Calculated properties

Cs3Rb3TeSe5 (P31m) (1 + 1 superlattice) was studied in PBEsol, where its electron effective mass m* equals 0.25 m0.
Within AM05, orthorhombic Ga$_{4}$Se$_{4}$TeS (No. 44) (1 + 1 superlattice) (remark: doubtful) is found to have an electron effective mass m* of 0.19 m0.
Within r2SCAN, orthorhombic Sn$_{2}$ZnMgSb$_{4}$ (No. 17) (2 + 2 superlattice) is found to have an electron effective mass m* of 0.03 m0.
Within PBEsol, wurtzite zinc sulfide is found to have an electron effective mass m* of 0.17 m0. Experimentally, ZnS (P63mc) has an electron mass of 0.28 m_e (experimental value quoted from Madelung's 1992 compilation).
monoclinic SnPb$_{2}$MgS$_{4}$ (No. 12) was studied in r2SCAN, where its electron effective mass m* equals 0.27 m0.
Within PBEsol, AgScS2 (I-42d) is found to have an electron effective mass m* of 0.84 m0.
Within PBEsol, orthorhombic PbZrO$_{3}$ (lead zirconate) (No. 38) is found to have an electron effective mass m* of 0.34 m0.
Within r2SCAN+D3(BJ), monoclinic WMo$_{3}$Te$_{2}$S$_{2}$Se$_{4}$ (No. 6) (2 + 2 superlattice) is found to have an electron effective mass m* of 0.61 m0.
Within r2SCAN, monoclinic Ni$_{2}$IrCoV$_{2}$Si$_{6}$ (No. 7) (2 + 2 superlattice) (remark: doubtful) is found to have an electron effective mass m* of 3.48 m0.
monoclinic AlLaTe$_{2}$ (No. 6) was studied in r2SCAN, where its electron effective mass m* equals 0.42 m0.
tetragonal YSrO$_{2}$I (No. 107) was studied in r2SCAN, where its electron effective mass m* equals 0.88 m0.
Within PBEsol, perovskite-type RbNbO3 (Amm2) is found to have an electron effective mass m* of 0.55 m0.
Within r2SCAN, α-silver gallium oxide (No. 166) is found to have an electron effective mass m* of 0.35 m0.
Within r2SCAN, trigonal MgCaSrH$_{6}$ (No. 156) (1 + 1 superlattice) is found to have an electron effective mass m* of 0.47 m0.
monoclinic RbCsH$_{2}$Te$_{2}$ (No. 6) (1 + 1 superlattice) was studied in HSE06, where its electron effective mass m* equals 0.37 m0.
monoclinic Au$_{2}$Li$_{2}$SeS (No. 12) (2 + 2 superlattice) was studied in rSCAN, where its electron effective mass m* equals 0.44 m0.